Simulation summary

| formula | space group | case | measured | theory | result |
|---|---|---|---|---|---|
| LaAt3 | - | two-dimensional (2D) nanosheet | - | DFT (r2SCAN) | unit-cell edge length a 4.512 Å; b 10.49 Å; thickness d from the bottommost to the topmost atom 5.059 Å |
| Sn2InMg9 | P4/mmm, #123 | Zn_In center, 1 in 4 | - | DFT (r2SCAN) | unit-cell edge length a 4.442 Å; c-axis length 13.37 Å; average bond length at the dopant site (12 nearest neighbors) 3.087 Å; volumetric strain based on volume per atom -0.837 % |
| tetradymite-type Sb2SeTe2 | R-3m | - | a = 4.188, c = 29.937 Å (302 K, diffraction) | r2SCAN+D3(BJ) | unit-cell edge length a 4.200 Å; c-axis length 30.53 Å |
| Zn7Ir3 | P-1, #2 | - | - | DFT (r2SCAN) | unit-cell edge length a 3.850 Å; b 5.287 Å; c-axis length 7.105 Å |
| AuNiPdMn | I-4m2, #119 | - | - | DFT (PBEsol) | unit-cell edge length a 3.838 Å; c-axis length 7.483 Å |
| Heusler AlPd2Ti | Fm-3m, #225 | Sc_Ti center, 1 in 8 | - | DFT (r2SCAN) | unit-cell edge length a 6.228 Å; average bond length at the dopant site (8 nearest neighbors) 2.776 Å; volumetric strain based on volume per atom 0.825 % |
| Al2In3N5 | R-3m, #166 | - | - | DFT (r2SCAN) | unit-cell edge length a 3.119 Å; c-axis length 38.69 Å |
| Ru2YCP | C2/c, #15 | Sr_Y center, 1 in 6 | - | DFT (r2SCAN) | unit-cell edge length a 3.808 Å; b 10.95 Å; c-axis length 7.051 Å; average bond length at the dopant site (4 nearest neighbors) 2.714 Å; volumetric strain based on volume per atom 0.987 % |